Calculated properties

1. Ti(SO$_4$)$_2$ (titanium(IV) sulfate) (space group R3, No. 146): DFT (r2SCAN) elastic modulus c$_{15}$ -0.7 GPa
2. Cr$_2$Te$_3$ (chromium(III) telluride) (space group P$\bar{3}$1c, No. 163): DFT (r2SCAN) elastic modulus c$_{11}$ 88.6 GPa, elastic modulus c$_{12}$ 26.2 GPa, elastic modulus c$_{13}$ 28.9 GPa, elastic modulus c$_{33}$ 61.0 GPa, elastic modulus c$_{44}$ 32.7 GPa, elastic modulus c$_{15}$ 4.0 GPa
3. Co-Pt-Sn compound CoPt$_9$Sn$_2$ (space group P4/mmm, No. 123): DFT (r2SCAN) DOS(E$_F$) 0.59 per eV per atom
4. BaAgAuGeS$_4$ (space group C2, No. 5): r2SCAN+rVV10 silver 4d occupation number per atom 9.8, band center ε_4d − E$_{VBM}$ of occupied Ag states -4.24 eV, barium 5p occupation number per atom 6.0, band center ε_5p − E$_{VBM}$ of occupied Ba states -13.55 eV, gold 5d occupation number per atom 9.6, band center ε_5d − E$_{VBM}$ of occupied Au states -4.03 eV
5. Tm-Ni-Sn compound TmNiSn (space group Pnma, No. 62): DFT (r2SCAN) volume-normalized absorption cross section of a small nanosphere in water (400–700 nm) 17 μm²/μm³, volume-normalized absorption cross section of a small nanosphere in water (700–1350 nm) 6.8 μm²/μm³
6. iron gallium germanide Fe$_6$GaGe (space group P4/mmm, No. 123): DFT (r2SCAN) V/N 12.1 Å³ per atom
7. yttrium gallium silicide Y$_2$Ga$_3$Si$_2$ (space group C2/m, No. 12): DFT (r2SCAN) unscreened Drude plasma frequency ħω_p 4.55 eV, lowest of the three principal unscreened plasma energies 4.18 eV, lowest bulk plasmon energy 14.84 eV, plasmonic figure of merit −ε′/ε″ at 633 nm 0.07, percentage of solar radiation absorbed by an opaque slab 37 %, visible transmittance T$_{vis}$ at a film thickness of 10 nm 15 %
8. K$_3$Eu(BO$_3$)$_2$ (space group Pnnm, No. 58): DFT (r2SCAN) m$_h$* along c 1.4 mₑ, hole mass along the b-axis 1.5 mₑ, hole effective mass along [100] 30 mₑ
9. In$_2$Se$_3$ (indium(III) selenide) (space group Imm2, No. 44): r2SCAN+rVV10 shear modulus of elasticity 14.7 GPa, Young's modulus 37.7 GPa, Poisson's ratio σ 0.28, density 5.33 g/cm³, bulk modulus B 28.7 GPa, A$_U$ 2.0 [experiment: In2Se3 (beta' (monoclinic, layered), C2/m): bulk modulus = 41.7 GPa (powder, synchrotron XRD in diamond anvil cell); In2Se3 (hexagonal): density = 5.8 g/cm³ (298 K)]
10. lanthanum tungsten oxide La$_2$WO$_6$ (space group C2/c, No. 15): DFT (r2SCAN) electron effective mass m$_e$* at 25° from c 2.6 mₑ, electron effective mass at 23° from [101] 5.8 mₑ, b-axis electron effective mass 13 mₑ
11. CsYZnCl6 (space group P312, No. 149): r2SCAN+rVV10 V/N 32.5 Å³ per atom
12. Rb$_2$Cr$_2$O(AsO$_4$)$_2$ (space group Pnma, No. 62): r2SCAN+U mean Rb Bader volume 26.5 Å³, mean Cr Bader volume 7.7 Å³, mean As Bader volume 7.8 Å³, mean O Bader volume 15.4 Å³
13. FrSr(BH4)3 (space group P2_12_12, No. 18): DFT (r2SCAN) V/N 11.7 Å³ per atom
14. CsCdAsBr6 (space group P312): r2SCAN+rVV10 nearest-neighbour As–Br distance 2.66 angstrom, nearest-neighbour Cd–Br distance 2.76 angstrom, nearest-neighbour Cs–Br distance 3.56 angstrom
15. Ti3SbN (space group C2/m): DFT (r2SCAN) titanium 3d occupation number per atom 2.8, barycentre of the filled part of the Ti 3d band referenced to the Fermi energy -2.21 eV, antimony 5s occupation number per atom 1.6, barycentre of the filled part of the Sb 5s band referenced to the Fermi energy -10.44 eV, antimony 5p occupation number per atom 3.7, barycentre of the filled part of the Sb 5p band referenced to the Fermi energy -4.03 eV
16. thallium manganese gallium oxide Tl$_2$MnGaO$_6$ (space group P1, No. 1): DFT (r2SCAN) average on-site plus induced spin moment μ$_s$ per Mn 4 μB